First-principles data

Within PET-OMAD-S (machine-learned potential), Ga2PAs (Cm) (+4.5% biaxial strain in the (001) plane) is found to have a cell volume per atom of 22.5 Å^3/atom. Within GFN1-xTB (tight binding), tetradymite-type Bi2Se2Te (uniaxial strain ∥ [11-20]: -0.8%) is found to have a cell volume per atom of 27.2 Å^3/atom. Experiment gives unstrained Bi2Se2Te (R-3m) a volume of 29.43 Å³/atom (diffraction). ordered Sn0.5Ge0.5N (Ima2, #46) (ε_biax = -1.5% in the (001) plane) was studied in vdW-DF-C09, where its cell volume per atom equals 13.9 Å^3/atom. Tl2SnF6 (P-3m1, #164) was studied in WC, where its cell volume per atom equals 16.6 Å^3/atom.